Calculated properties

| Crystal | Symmetry | System | Functional | Cell volume per atom [Å3/atom] | observed |
|---|---|---|---|---|---|
| intermetallic MnBi | P6₃/mmc, No. 194 | ε_biax = +2.4% in the (0001) plane | rVV10 | 24.4 | unstrained MnBi (P63/mmc): volume = 24.50 Å³/atom (diffraction) |